Calculated properties

intermetallic Zr2Ga (space group P63/mmc) by LDA (remark: doubtful: it includes the strain energy of another functional's geometry) => formation energy from the elements -0.49 eV atom⁻¹ [measured: Zr2Ga (I4/mcm): formation enthalpy -160 kJ/mol (give or take 0.022, by direct synthesis calorimetry)]
Sn3Si5C6Ge2 (space group P1), Pb(Si) (site 5 of 5), substituted fraction x = 1/10 by PBEsol (remark: doubtful: the cells may differ in a second way, such as a distortion that only some of them made, so their differences needn't come from the stated change) => mean density of states in a window of roughly ±0.4 eV centred on EF 0.116 states/eV per atom
CrCo3 (space group Pm-3m) by PBEsol (remark: doubtful) => mean density of states in a window of roughly ±0.4 eV centred on EF 1.260 states/eV per atom, largest on-site spin moment 1.088 μ_B
intermetallic CrPt3 (space group P63/mmc) by MACE-MPA-0 (machine-learned potential) => Voigt–Reuss–Hill shear modulus 79.73 GPa, Young's modulus (Voigt–Reuss–Hill average) 214.0 GPa, c11 392.7 GPa, c12 178.1 GPa, c13 138.7 GPa, c33 347.8 GPa
intermetallic MnCo4Ni8 (space group C2/m), (100) slab, slab thickness = 11.7 Å by PBEsol => mean density of states in a window of roughly ±0.2 eV centred on EF 1.293 states/eV per atom, electron spin polarization in an energy window around EF -59.80 %, largest on-site spin moment 3.012 μ_B
Cu2FeSnS4 (space group I-42m), Mn substituting for Cu, 1 in 8 by r2SCAN+rVV10 (remark: not the ground state; doubtful: it includes the strain energy of another functional's geometry) => substitution energy E_sub -0.40 eV
lanthanum nickel platinum germanide La2Ni3PtGe4 (space group P-4m2) by r2SCAN => lattice parameter a 4.213 Å, lattice constant c 9.902 Å, mass per unit volume 8.876 g cm⁻³, average nearest-neighbor distance 2.589 Å, mean nearest-neighbour (NN) distance of germanium for a coordination number of 4 2.448 Å
Co3PdNi (space group Cmcm), (010) surface, 11.2 Å film by PBEsol => γ_surf 2.00 J m-2
hafnium zirconium nitride Hf3ZrN2 (space group P-3m1) by r2SCAN => lattice parameter a 6.477 Å, lattice constant c 5.191 Å
SrAu2SnS4 (space group I222), (010) surface, 11.4 Å film by PBEsol+D3 (remark: doubtful: it includes the strain energy of another functional's geometry) => γ_surf 0.70 J m-2
intermetallic TaPdZn2 (space group P4/mmm), (110) slab, slab thickness = 4.1 Å by r2SCAN => computed electronic band gap 0.00 eV
hafnium zinc carbide Hf2ZnC (space group R-3m), (11-20) slab, slab thickness = 6.5 Å by HSE06 (remark: doubtful: it includes the strain energy of another functional's geometry) => γ_surf 2.43 J m-2